Calculated properties

Compound	Symmetry	Case	Functional	Remark	Result	observed
monoclinic CdMg₅Te₆	C2, No. 5	+2% strain along [010], no Poisson relaxation	LDA	-	orientationally averaged effective hole mass (harmonic average) 0.571 m_e; E_strained − E_unstrained 2.489 meV per atom; uniaxial normal stress (compression negative) 1.515 GPa	-
SiO2	P6222	-2% biaxial strain in the (11-20) plane	r2SCAN+D4	doubtful	orientationally averaged effective hole mass (harmonic average) 2.428 m_e	-
orthorhombic Al₃As₂Sb	Imm2, No. 44	-	PBEsol	doubtful	orientationally averaged effective hole mass (harmonic average) 0.212 m_e	-
PbMg2I6	R3m	-	LDA	-	orientationally averaged effective hole mass (harmonic average) 1.194 m_e	-
brownmillerite Sr₂In₂O₅	Ima2, No. 46	+0.8% [100] uniaxial strain	PBEsol	doubtful	orientationally averaged effective hole mass (harmonic average) 0.741 m_e	-
GeI₂	-	sheet	LDA	-	orientationally averaged effective hole mass (harmonic average) 0.695 m_e	-
cubic BaSrZrPbO₆	F4̄3m, No. 216	-	PBEsol	doubtful	orientationally averaged effective hole mass (harmonic average) 1.229 m_e	-
BaSnP2O8	C2/m	-4.5% uniaxial strain along [010], other dimensions held	vdW-DF-C09	doubtful	orientationally averaged effective hole mass (harmonic average) 1.808 m_e	-
orthorhombic AgThCuS₃	Cmcm, No. 63	-	r2SCAN	-	orientationally averaged effective hole mass (harmonic average) 0.951 m_e	-
tetragonal ordered Ga₀.₅Al₀.₅P	P4̄m2, No. 115	-	LAK	-	orientationally averaged effective hole mass (harmonic average) 0.322 m_e	-
trigonal ordered Mg₂Ge₀.₅Si₀.₅O₄	P3m1, No. 156	-1.6% [0001] uniaxial strain	GLLB-SC	-	orientationally averaged effective hole mass (harmonic average) 4.591 m_e	-
cubic perovskite CsPbBr₃	-	+3% strain along [110], no Poisson relaxation	LDA	-	orientationally averaged effective hole mass (harmonic average) 0.149 m_e	unstrained CsPbBr3 (Pnma): hole mass = 0.26 m_e (angle-resolved photoelectron spectroscopy)
trigonal ordered In₀.₅Ga₀.₂₅Al₀.₂₅N	P3m1, No. 156	-1% equibiaxial strain in (0001)	PBE	-	orientationally averaged effective hole mass (harmonic average) 0.295 m_e	-
orthorhombic Ba₂SrTi₃O₉	Cmmm, No. 65	under an applied pressure of 8 GPa	r2SCAN	doubtful	orientationally averaged effective hole mass (harmonic average) 1.149 m_e	-
PbO	-	sheet	PBEsol	doubtful: two programs disagree under PBEsol	orientationally averaged effective hole mass (harmonic average) 0.556 m_e	-
rhombohedral ordered In₀.₅AlGa₀.₅S₃	R3, No. 146	+2.4% equibiaxial strain in (112̄0)	LDA	doubtful	orientationally averaged effective hole mass (harmonic average) 0.600 m_e	-
orthorhombic Ta₂O₅	Cmmm, No. 65	+1.5% strain along [010], no Poisson relaxation	PBEsol	-	orientationally averaged effective hole mass (harmonic average) 2.222 m_e; E_strained − E_unstrained 3.347 meV per atom; uniaxial normal stress (compression negative) 5.559 GPa	-
NaLiAl2O4	C2/m	-	revPBE	doubtful	orientationally averaged effective hole mass (harmonic average) 2.495 m_e	-
rhombohedral ScAl₃O₆	R3, No. 146	-	PBEsol	doubtful	orientationally averaged effective hole mass (harmonic average) 1.017 m_e	-
rhombohedral MoS₂	-	+0.8% [112̄0] uniaxial strain	r2SCAN+rVV10	-	orientationally averaged effective hole mass (harmonic average) 0.716 m_e; E_strained − E_unstrained 0.718 meV per atom; uniaxial normal stress (compression negative) 1.653 GPa	unstrained MoS2 (2H, P63/mmc): hole mass = 0.8 m_e (in the basal plane, 20 K, ARPES)
KBiZr2O6	C2/m	-	PBE	-	orientationally averaged effective hole mass (harmonic average) 0.718 m_e; G_Hill 33.27 GPa; Hill Young's modulus EH 87.11 GPa	-
monoclinic ordered Sc₀.₄In₀.₂Al₀.₂Ga₀.₂N	Cm, No. 8	-1.5% equibiaxial strain in (001)	PBE	-	orientationally averaged effective hole mass (harmonic average) 0.508 m_e; E_strained − E_unstrained 5.998 meV per atom; mean in-plane stress σ∥ (positive = tensile) -5.915 GPa	-
defect chalcopyrite HgGa₂Se₄	-	-1.5% [001] uniaxial strain	PBE	-	orientationally averaged effective hole mass (harmonic average) 0.235 m_e	-
monoclinic Ag₂TeO₃	C2/m, No. 12	-2% [100] uniaxial strain	PBE	doubtful	orientationally averaged effective hole mass (harmonic average) 1.259 m_e	-